Simulation summary

In the lab, unstrained AgGaSe2 (I-42d) shows a highest zone-centre phonon of 252 cm⁻¹ (by infrared spectroscopy). r²SCAN predicts that chalcopyrite AgGaSe2 (I-42d) (+1.6% uniaxial strain along [110]) (remark: without LO-TO splitting) has a top optical phonon of 241 cm-1.
r²SCAN predicts that AuCs₂As (#63) (+0.75% biaxial strain parallel to (001)) (remark: without LO-TO splitting) has a top optical phonon of 199 cm-1.
r²SCAN predicts that Bi₂CuRuO₆ (#146) (remark: not the ground state) has a net moment of 0.3 μB/atom.
r2SCAN+D3(BJ)-ATM gives InPOTeSe₂ (#1) a lowest optical phonon at the zone centre (negative if imaginary) of 51.95 cm⁻¹, a mean electronic relative permittivity of 6.549 and a long-wavelength refractive index (mean over directions) of 2.559.
HSE gives AlInBAs₃ (#8) a calculated band gap of 1.0 eV.
GGA-PBEsol gives In₂Ru₂YC (#123) a density of states within about 0.2 eV of the Fermi level of 0.545 states/eV per atom, a shear modulus (Hill average) of 81.71 GPa, a Young's modulus (Hill average) of 207.5 GPa, an elastic constant C11 of 315.9 GPa, an elastic constant C12 of 112.6 GPa and an elastic constant C13 of 87.96 GPa.
PET-OMat-S (machine-learned potential) gives TlAu₂Y (#225) (remark: without LO-TO splitting) a top optical phonon of 92 cm-1.
GGA-PBEsol gives B₄N₂PAs (#160) an elastic Debye temperature of 911.6 K.
r²SCAN gives NaHClBr (#8) (+1.5% biaxial strain parallel to (100)) a volume of 26 Å³/atom.
GGA-PBEsol predicts that ordered Ba₀.₇₅Ca₀.₂₅Se (#65) has an elastic Debye temperature of 230.6 K.
r²SCAN gives GaAlB3N5 (R3m) (+1.5% biaxial strain in the (0001) plane) a lowest optical phonon at the zone centre (negative if imaginary) of 132.7 cm⁻¹, a mean electronic relative permittivity of 4.831, a long-wavelength refractive index (mean over directions) of 2.198 and a birefringence (extraordinary less ordinary index) of -0.035.
HSE gives Cs2ZnO2 (I4/mmm) a calculated band gap of 3.4 eV.
r2SCAN+SOC gives ZnPdMgSr (#160) a density of states within about 0.2 eV of the Fermi level of 0.505 states/eV per atom and a mean Fermi velocity of 6.415 10⁵ m/s.
r²SCAN predicts that Rb₃FrI₄ (#65) (remark: without LO-TO splitting) has a top optical phonon of 81 cm-1.
r²SCAN predicts that Li2MgSnSe4 (P2/m) has a lowest optical phonon at the zone centre (negative if imaginary) of 63.59 cm⁻¹.
PBEsol+U predicts that ZrNiF₆ (#148) has a largest spin moment on one atom of 1.859 μB.
WC gives Ni3Si (Pm-3m) (+4.5% shear strain between [110] and [001]) (remark: without LO-TO splitting) a top optical phonon of 383 cm-1.
GGA-PBEsol predicts that GaIrTiZn (#216) has a volume of 14 Å³/atom.
r²SCAN gives ZnZrF6 (R-3) (+1.6% uniaxial strain along [0001]) (remark: without LO-TO splitting) a top optical phonon of 657 cm-1.
As measured, ZnTe (F-43m) has a volume of 28.22 Å³/atom (diffraction). DFT-LDA predicts that ZnTe (#136) has a volume of 29 Å³/atom.
Experimentally, Sr2ZnTeO6 (C2/m) has a band gap of 4.14 eV (powder, 298 K, diffuse reflectance). HSE gives Sr2ZnTeO6 (C2/m) a calculated band gap of 3.5 eV.
Experiment gives unstrained Pb2O3 (P21/c) a volume of 15.28 Å³/atom (diffraction). r2SCAN+rVV10 gives Pb₂O₃ (#14) (uniaxially strained by +1% along [100]) a volume of 15 Å³/atom.
GFN1-xTB (tight binding) predicts that SnSi₅C₆ (#21) has a lowest optical phonon at the zone centre (negative if imaginary) of 165.1 cm⁻¹.
When BN (phase not stated) is measured, the band gap is 6.4 eV (300 K, indirect). HSE gives BN (Fmm2) a calculated band gap of 4.7 eV.